Calculated properties

Crystal  Symmetry  Case  Method  Remark  VBM depth below vacuum [eV]  experimental value
SrPb2Te3(11-20) surface  #164  slab thickness = 4.6 Å  r2SCAN+rVV10  -  5.1  -
K2HgTe2(010) surface  #12  slab thickness = 7.0 Å  LDA  -  5.0  -
Po2Bi2S  #166  nanosheet, 1 ML  r2SCAN+D3(BJ)  -  5.1  -
MgCdS2  -  (010)-cut slab, thickness t ≈ 13 Å  HISS  -  6.1  -
InSbSe3  -  nanosheet  mBEEF  -  5.5  -
Cd3Se2Te(010) surface  #9  slab thickness = 7.6 Å  HISS  -  6.3  -
Cs2MoOF5  -  (100)-cut slab, t_film ≈ 10 Å, surface ∥ parent {110}_cubic, outermost F → Cl  r²SCAN  -  5.7  -
zinc metasilicate(010) surface  #30  slab thickness = 7.2 Å  r2SCAN+D3(BJ)-ATM  -  7.0  -
Ti2Pt3S5Se5  #8  nanosheet, 2-layer  r2SCAN+D3(BJ)  doubtful  6.0  -
Pb6S2SeTe3(010) surface  #12  slab thickness = 19.7 Å  vdW-DF2  -  4.9  -
PdTl2Br2Cl4(100) surface  #139  slab thickness = 10.4 Å  GGA-PBEsol  -  6.8  -
SnGeSi4  I-4m2  (100) surface, 8.0 Å film, hydrogen-capped  HSE  -  4.8  -
Rb2YScS4  -  (11-20)-cut slab, thickness t ≈ 8 Å  HSE  -  5.0  -
CdC4N2H4Cl2  C2/m  (100) surface, 5.8 Å film  HSE  -  7.2  -
HfNAt  -  nanosheet  GGA-PBEsol  -  5.1  -
SrBiO2Cl(010) surface  #11  slab thickness = 8.4 Å  HSEsol  -  6.3  -
copper aluminum ditelluride  #6  nanosheet, 3-layer  TASK  -  4.5  -
GaAl2N3  -  (010)-cut slab, t_film ≈ 14 Å, surface ∥ parent {110}_cubic, outermost Al → B  HSE  -  6.5  -
Y2ScN3(010) surface  #71  slab thickness = 9.5 Å  MS-PBEl  -  3.1  -
SnO2  P-3m1  sheet, 3 layers  rev-vdW-DF2  -  8.5  SnO2 (rutile, P42/mnm): ionisation energy = 8.5 eV
HfZrSn2S8  -  (100)-cut slab, around 12 angstroms thick, outermost sulfur swapped out for tellurium  HSE  -  5.7  -
MgBiO3  R-3  (11-20) surface, 8.4 Å film  r2SCAN+D3(BJ)-ATM  -  6.2  -
fergusonite dysprosium niobate(010) surface  -  slab thickness = 5.5 Å  mBEEF  -  7.1  -
RbAlSbH(11-20) surface  #160  slab thickness = 13.1 Å  sX-LDA  -  4.0  -